We ran HSE06 on LiLu$_{2}$O$_{5}$B (Pbam) and found that its formation enthalpy is -3.07 eV per atom.

We ran HSE06 on NiLaSb (F$\bar{4}$3m) and found that its calculated electronic band gap is 0.68 eV.

In the lab, CuWO4 (triclinic, wolframite-related, P-1) shows a band gap of 2.3 eV (300 K, optical absorption). When cupric tungstate (P2$_{1}$/c) is calculated with r2SCAN+U, the calculated electronic band gap is 2.28 eV.

When hafnium tungstate(011) (P2) is calculated with r2SCAN (remark: may be polar), the surface energy σ is 1.05 J/m^2.

When Be$_{5}$O$_{4}$F$_{2}$ (Amm2) (temperature: 300) is calculated with r2SCAN, the maximum directional lattice thermal conductivity at 300 K from the Boltzmann transport equation with r2SCAN is 60.51 W/(m·K), the average lattice thermal conductivity κ$_{L}$ at 300 K without isotope scattering (Boltzmann transport equation, r2SCAN) is 40.05 W/(m·K), the proportion of heat-carrying phonon scattering due to four-phonon interactions in an r2SCAN BTE calculation at 300 K is 5.8 %, the phonon mean free path at which the normalized cumulative κ$_{L}$ reaches 0.5 (BTE with r2SCAN, T = 300 K) is 61.8 nm, the r2SCAN-BTE κ$_{l}$ ∥ a at 300 K is 26.17 W/(m·K) and the lattice contribution to the thermal conductivity along b at 300 K (Boltzmann transport, r2SCAN meta-GGA) is 60.51 W/(m·K).

When LaGaN2 (Pna21) is calculated with r2SCAN, for one domain at 0 K, the magnitude of d$_{33}$ along [001] is 12.9 pC/N.

When Al$_{2}$ZnSiN$_{4}$(100) (Pmc2$_{1}$) is calculated with r2SCAN, the surface energy σ is 2.36 J/m^2.

We ran PBEsol on Zr$_{2}$H$_{3}$Se (P$\bar{3}$m1) and found that its modulus of rigidity is 30 GPa and its Young's modulus is 77 GPa.

When ZnPt$_{4}$Si$_{3}$(110) (Pmn2$_{1}$) is calculated with PBEsol, the surface energy σ is 1.66 J/m^2.

We ran Boltzmann equation in PET-MAD, on a structure that the potential relaxed and DFT didn't on Bi$_{2}$Si$_{2}$O$_{7}$ (P2$_{1}$/c) (temperature: 300) and found that its isotropic average of the lattice thermal conductivity κ$_{l}$ at 300 K from MLP-based BTE calculations is 0.92 W/(m·K), its maximum directional lattice thermal conductivity κ$_{lat}$ at T = 300 K (BTE with MLIP force constants) is 1.05 W/(m·K), its lowest principal lattice thermal conductivity (LTC) at 300 K from a phonon BTE calculation with a machine learning potential (MLP) is 0.83 W/(m·K), its κ$_{L}$,max/κ$_{L}$,min at 300 K (MLIP, BTE) is 1.26, its κ$_{L}$,avg (300 K, isotopically pure, BTE, MLIP) is 0.92 W/(m·K) and its average phonon linewidth-to-frequency ratio at 300 K from the Boltzmann transport equation with a machine-learned interatomic potential is 5.48 %.

We ran r2SCAN on SnAlF$_{5}$ (P2/c) and found that its cell volume per atom is 14.2 Å3/atom.

When Sn$_{2}$Zn$_{2}$AsP$_{3}$ (C2) is calculated with HSE06, the cell volume per atom is 23.4 Å3/atom.